DFT results

| Crystal | Space group | Theory | Remark | Result | measured |
|---|---|---|---|---|---|
| La3NiAlS7 | P63 | r²SCAN | - | maximum phonon frequency 490 cm^-1; highest zone-center longitudinal optical phonon frequency 488 cm^-1; phonon band centre 200 cm^-1; θD (from mean phonon frequency) 383 K; maximum phonon gap 68 cm^-1; ZPE 37.2 meV per atom | - |
| Sc2V2O7 | P-1 | r2SCAN+U | - | maximum phonon frequency 852 cm^-1; highest zone-center longitudinal optical phonon frequency 836 cm^-1; phonon band centre 378 cm^-1; θD (from mean phonon frequency) 725 K; maximum phonon gap 0 cm^-1; ZPE 70.3 meV per atom | - |
| CaF2 | P42/mnm | r²SCAN | - | maximum phonon frequency 504 cm^-1; highest zone-center longitudinal optical phonon frequency 504 cm^-1; phonon band centre 244 cm^-1; θD (from mean phonon frequency) 469 K; maximum phonon gap 0 cm^-1; ZPE 45.5 meV per atom | CaF2 (fluorite, Fm-3m): zone-centre LO phonon = 474 cm⁻¹ (300 K), Debye temperature = 474 K (calorimetric) |
| Cd2Nb2O7 (cadmium pyroniobate) | Ima2 | r²SCAN | - | maximum phonon frequency 911 cm^-1; highest zone-center longitudinal optical phonon frequency 901 cm^-1; phonon band centre 315 cm^-1; θD (from mean phonon frequency) 604 K; maximum phonon gap 82 cm^-1; ZPE 58.5 meV per atom | - |
| α-zirconium tungstate | - | r²SCAN | - | maximum phonon frequency 1040 cm^-1; phonon band centre 379 cm^-1; θD (from mean phonon frequency) 727 K; maximum phonon gap 327 cm^-1; ZPE 70.5 meV per atom; specific heat cv at 298 K 0.348 J/g·K | Debye temperature = 311 K (calorimetric, low-temperature heat capacity) |
| Mn2Ru(CN)6 (manganese(II) hexacyanoruthenate(II)) | P-31m | r²SCAN | - | maximum phonon frequency 2152 cm^-1; phonon band centre 552 cm^-1; θD (from mean phonon frequency) 1058 K; maximum phonon gap 1439 cm^-1; ZPE 102.6 meV per atom; specific heat cv at 298 K 0.711 J/g·K | - |
| PbB4O7 (lead tetraborate) | Pmn21 | r²SCAN | - | maximum phonon frequency 1333 cm^-1; highest zone-center longitudinal optical phonon frequency 1333 cm^-1; phonon band centre 630 cm^-1; θD (from mean phonon frequency) 1209 K; maximum phonon gap 0 cm^-1; ZPE 117.2 meV per atom | - |
| HgIn | R-3m | r²SCAN | - | maximum phonon frequency 121 cm^-1; phonon band centre 59 cm^-1; θD (from mean phonon frequency) 114 K; maximum phonon gap 0 cm^-1; ZPE 11.0 meV per atom; specific heat cv at 298 K 0.157 J/g·K | - |
| Ag4SnP10 | R3m | r²SCAN | may be too low, without LO-TO splitting | maximum phonon frequency 490 cm^-1 | - |
| La3FeO6 | Cmc21 | r2SCAN+U | - | maximum phonon frequency 642 cm^-1; phonon band centre 285 cm^-1; θD (from mean phonon frequency) 548 K; maximum phonon gap 28 cm^-1; ZPE 53.1 meV per atom; specific heat cv at 298 K 0.366 J/g·K | - |
| CaMn3O(PO4)3 | P21/m | r2SCAN+U | - | maximum phonon frequency 1216 cm^-1; highest zone-center longitudinal optical phonon frequency 1210 cm^-1; phonon band centre 472 cm^-1; θD (from mean phonon frequency) 906 K; maximum phonon gap 235 cm^-1; ZPE 87.9 meV per atom | - |
| Ga7AlO12 | P-1 | r²SCAN | - | maximum phonon frequency 813 cm^-1; highest zone-center longitudinal optical phonon frequency 805 cm^-1; phonon band centre 406 cm^-1; θD (from mean phonon frequency) 779 K; maximum phonon gap 0 cm^-1; ZPE 75.6 meV per atom | - |
| LaAlGe (lanthanum aluminum germanide) | I41md | r²SCAN | may be too low, without LO-TO splitting | maximum phonon frequency 353 cm^-1 | - |
| monazite-type lead selenate | - | r²SCAN | - | maximum phonon frequency 921 cm^-1; highest zone-center longitudinal optical phonon frequency 921 cm^-1; phonon band centre 343 cm^-1; θD (from mean phonon frequency) 659 K; maximum phonon gap 329 cm^-1; ZPE 63.9 meV per atom | - |
| Sr2BiRuO6 | P21/c | r²SCAN | - | maximum phonon frequency 666 cm^-1; phonon band centre 267 cm^-1; θD (from mean phonon frequency) 512 K; maximum phonon gap 48 cm^-1; ZPE 49.6 meV per atom; specific heat cv at 298 K 0.364 J/g·K | - |
| KSbS2 | C2/c | r2SCAN+rVV10 | - | maximum phonon frequency 346 cm^-1; highest zone-center longitudinal optical phonon frequency 346 cm^-1; phonon band centre 162 cm^-1; θD (from mean phonon frequency) 311 K; maximum phonon gap 27 cm^-1; ZPE 30.1 meV per atom | - |
| Zn3BeTe4 | I-42m | r2SCAN+rVV10 | - | maximum phonon frequency 448 cm^-1; highest zone-center longitudinal optical phonon frequency 448 cm^-1; phonon band centre 165 cm^-1; θD (from mean phonon frequency) 316 K; maximum phonon gap 214 cm^-1; ZPE 30.7 meV per atom | - |
| YNiSn | Pnma | r²SCAN | - | maximum phonon frequency 214 cm^-1; phonon band centre 137 cm^-1; θD (from mean phonon frequency) 263 K; maximum phonon gap 0 cm^-1; ZPE 25.5 meV per atom; specific heat cv at 298 K 0.270 J/g·K | - |
| MnHfSe4 | P2/m | r2SCAN+rVV10 | may be too low, without LO-TO splitting | maximum phonon frequency 274 cm^-1 | - |
| Li3CrO4 | P212121 | r2SCAN+U | - | maximum phonon frequency 919 cm^-1; highest zone-center longitudinal optical phonon frequency 919 cm^-1; phonon band centre 413 cm^-1; θD (from mean phonon frequency) 792 K; maximum phonon gap 177 cm^-1; ZPE 76.8 meV per atom | - |
| KSbClF3 | Pbca | r²SCAN | - | maximum phonon frequency 575 cm^-1; highest zone-center longitudinal optical phonon frequency 575 cm^-1; phonon band centre 202 cm^-1; θD (from mean phonon frequency) 388 K; maximum phonon gap 183 cm^-1; ZPE 37.7 meV per atom | - |
| Cs2Co3S4 | Ibam | r²SCAN | - | maximum phonon frequency 334 cm^-1; highest zone-center longitudinal optical phonon frequency 334 cm^-1; phonon band centre 173 cm^-1; θD (from mean phonon frequency) 332 K; maximum phonon gap 46 cm^-1; ZPE 32.2 meV per atom | - |
| MgV(CO3)2 | R-3 | r2SCAN+U | - | maximum phonon frequency 1573 cm^-1; highest zone-center longitudinal optical phonon frequency 1573 cm^-1; phonon band centre 592 cm^-1; θD (from mean phonon frequency) 1135 K; maximum phonon gap 327 cm^-1; ZPE 110.1 meV per atom | - |
| Nb3Sb2Te5 | I-43m | r²SCAN | - | maximum phonon frequency 246 cm^-1; phonon band centre 153 cm^-1; θD (from mean phonon frequency) 293 K; maximum phonon gap 23 cm^-1; ZPE 28.4 meV per atom; specific heat cv at 298 K 0.205 J/g·K | - |